Computed values

trigonal MoSSe7W3 in P3m1, no. 156, +2% biaxial strain in (0001), no Poisson relaxation by rev-vdW-DF2 -> nearest-neighbor distance averaged over all atoms 2.537 Å, shortest S–neighbor distance in the first coordination shell 2.451 Å, d_max from S to its first coordination shell 2.451 Å
cubic LaTiO3 in Pm-3m by DFT-PBEsol -> calculated density 6.537 g/cm^3, nearest-neighbor distance averaged over all atoms 2.115 Å, a 3.907 Å, mean bond length between the Ti site and its 6 nearest neighbours 1.953 Å [experimental value: a = 3.92 Å (diffraction)]
tetragonal Co2B (dicobalt boride) in I4/mcm, no. 140, ε_biax = +3% in the (001) plane by SevenNet-0 (machine-learned potential) -> strain energy 15.03 meV/atom, mean in-plane stress σ∥ (positive = tensile) 8.509 GPa
monoclinic Co-Pt-Ni-Al compound CoPt2NiAl4 in Pm, no. 6 by DFT (LDA) -> mean density of states in a window of roughly ±0.2 eV centred on EF 0.298 states/eV per atom
monoclinic GeN4Sn2 in P2_1/m, no. 11 by GLLB-SC -> calculated band gap 1.46 eV
monoclinic hafnium titanium oxide (HfTi3O8) in Cm, no. 8 by HSEsol -> calculated minimum direct band gap 4.519 eV
trigonal In4S3Se in P3m1, no. 156 by PET-OMAD-S+D3(BJ) (machine-learned potential) -> average volume per atom 25.4 Å^3/atom
trigonal C2Si2SnTi in P3m1, no. 156, at a pressure of 2 GPa by MACE-MPA-0 (machine-learned potential) -> average volume per atom 13.8 Å^3/atom
trigonal C4Si3Zr in P3m1, no. 156 by GFN1-xTB (tight binding) -> lowest optical phonon frequency at Γ (imaginary shown as negative) 63.98 cm⁻¹
rhombohedral GeMg2O6Si in R3, no. 146 by rigid-ion Morse (force field) -> lowest optical phonon frequency at Γ (imaginary shown as negative) 200.3 cm⁻¹
rhombohedral AlAsInSb in R3m, no. 160 by DFT (LDA) -> mean density of states in a window of roughly ±0.2 eV centred on EF 0.054 states/eV per atom
corundum-type diindium trioxide by revPBE -> relative energy vs. the Ia-3 polymorph 36.60 meV/atom
RuPtAg2Al8 in C2 by DFT-PBE -> calculated density 6.012 g/cm^3, nearest-neighbor distance averaged over all atoms 2.633 Å, a 8.445 Å, b-axis lattice constant 5.790 Å, c-axis length 8.369 Å, angle between the a and c axes of the conventional cell 100.7 degrees
monoclinic GeHfSi3Ti3 in Pm, no. 6, ε_biax = -0.8% in the (010) plane by DFT-PBEsol -> a 5.027 Å, b-axis lattice constant 3.707 Å, c-axis length 6.559 Å, calculated density 6.509 g/cm^3, nearest-neighbor distance averaged over all atoms 2.514 Å, shortest Hf–neighbor distance in the first coordination shell 2.590 Å
tetragonal TaTe4 (tantalum tetratelluride) in P4/mcc, no. 124, -3.6% biaxial strain in (001), no Poisson relaxation by DFT-PBE (remark: doubtful) -> strain energy 26.04 meV/atom
orthorhombic As3In4P in I2_12_12_1, no. 24 by DFT-PBEsol -> formation energy per atom -0.21 eV/atom